Computed values

DFT-PBE predicts that ScInTa2O8 (space group #3) has a cell volume per atom of 12.2 Å^3/atom.
WC predicts that α-Sn (space group Fd-3m) has a cell volume per atom of 35.4 Å^3/atom. Measurements on it find a volume of 34.19 Å³/atom (diffraction).